Hf₂Zr₃N₄ (space group P3̄m1), +1.5% biaxial strain in the (0001) plane; DFT-PBEsol; energy relative to the unstrained cell 7.145 meV/atom; mean in-plane stress, positive in tension 5.908 GPa
NdS₂ (space group P2₁/c); DFT-PBEsol; largest spin moment on one atom 2.887 μB
Sc₅Sb₄O (space group Immm); MACE-MPA-0 (machine-learned potential) (remark: without LO-TO splitting); top optical phonon 260 cm-1
Nb₃W₄Mo (space group P4/mmm), -3% uniaxial strain along [110], other dimensions held; DFT-PBEsol; reflectance at 589 nm 59.57 %; refractive index at 589 nm 3.484; extinction coefficient at 589 nm 3.790; refractive index at 193 nm 1.077; extinction coefficient at 193 nm 3.404
C₁₈H₁₂N₄ (space group P1̄), at 2 GPa; r2SCAN+rVV10; volume 9 Å³/atom; vs measured: C18H12N4 (P-1) at ambient pressure: volume = 11.19 Å³/atom (295 K, diffraction)
MgPbZn₂Te₄ (space group Amm2); hybrid DFT (HSE06); theoretical band gap 0.9 eV
TlNO₂ (space group P3₁21), -1.2% biaxial strain in the (0001) plane; hybrid DFT (HSE06); mean electron mass 1.05 m_e
C₅H₄P₂O₃Se₂ (space group P1̄); r2SCAN+D4 (remark: without LO-TO splitting); top optical phonon 2437 cm-1
In₄SiS₄ (space group Cc); mBEEF; hole mass (harmonic mean over directions) 0.286 m_e
Be₂ZnCd₅S₈ (space group C2); MACE-MPA-0 (machine-learned potential); energy of formation -0.7 eV/atom
K₂CdSiTe₄ (space group I4̄2m); DFT-PBEsol; energy of formation -0.6 eV/atom
InGaPSb (space group P222₁), on the lattice of InAlPSb; optPBE-vdW; bulk modulus 50 GPa
Sr2GeO2Te2 (space group C2/m), at 6 GPa; DFT-PBEsol; mean electron mass 0.98 m_e
Ti₂Co₃Al (space group P4/mmm); DFT (LDA); density of states within about 0.2 eV of the Fermi level 1.174 states/eV per atom; largest spin moment on one atom 0.000 μB
Sn₃SeTe₂ (space group Pmmn), on the lattice of Ge3SeTe2; GAM; theoretical band gap 0.0 eV
SnC (space group P3m1); DFT (r2SCAN); density of states within about 0.2 eV of the Fermi level 0.207 states/eV per atom
In₄AlP₃SbAs (space group Cc), P1 order with 100% unlike pairs; DFT (r2SCAN); mean electron mass 0.07 m_e
Hf₃Zr₃Ta₂N₂ (space group Fmmm); hybrid DFT (HSE06); volume 18 Å³/atom
Ag₂CdSiS₃Te (space group P1); DFT (r2SCAN); energy relative to the Cm order -6.995 meV/atom
ZrNb₂WC₄ (space group R3m); DFT-PBEsol; elastic constant C33 549.1 GPa; elastic constant C44 248.3 GPa; Poisson's ratio (Hill average) 0.226; longitudinal speed of sound in a polycrystal 7.946 km/s; transverse speed of sound in a polycrystal 4.731 km/s; elastic Debye temperature 697.8 K
PtTe (space group R-3m), +2.25% shear strain between [11-20] and [1-100]; rev-vdW-DF2; density of states within about 0.2 eV of the Fermi level 0.482 states/eV per atom; mean Fermi velocity 7.869 10⁵ m/s; energy relative to the unstrained cell 1.349 meV/atom; shear stress 0.824 GPa
Cr₃As (space group Pm3̄n); SOGGA (remark: without LO-TO splitting); top optical phonon 330 cm-1
CdMoF6 (space group R-3); PET-OMat-S (machine-learned potential) (remark: doubtful: it relaxed to a cell whose proportions differ from the given one's by over 8%); volume 17 Å³/atom
CdBiP (space group C2); PET-OMat-S (machine-learned potential); bulk modulus 28 GPa
NbCr₅Mo₆ (space group Immm); PET-OMat-S (machine-learned potential) (remark: without LO-TO splitting); top optical phonon 287 cm-1
ordered Hf₀.₇₅Ti₀.₂₅Se₂ (space group R3̄m), at 4.5 GPa; HSE06+D3(BJ) (remark: doubtful); theoretical band gap 0.3 eV
URuGa (space group P6̄2m), +0.75% uniaxial strain along [0001]; DFT-PBEsol; net moment 0.5 μB/atom
V₂CSb (space group P6₃/mmc); v2-sregTM; density of states within about 0.2 eV of the Fermi level 0.968 states/eV per atom
NbMoGa₆ (space group P4/mmm); DFT (r2SCAN); transverse speed of sound in a polycrystal 3.185 km/s; elastic Debye temperature 423.6 K
Ni₅Ag₃ (space group Pmm2); DFT-PBEsol; density of states within about 0.2 eV of the Fermi level 1.292 states/eV per atom; spin polarisation near the Fermi level -66.66 %; largest spin moment on one atom 0.580 μB
Zr₃TaSn₂ (space group P3̄m1); HSE12; theoretical band gap 0.0 eV
CdHg3Te4 (space group Pmn21), -2.25% biaxial strain in the (001) plane, other dimensions held; Stillinger-Weber (force field); energy relative to the unstrained cell 10.78 meV/atom; mean in-plane stress, positive in tension -2.364 GPa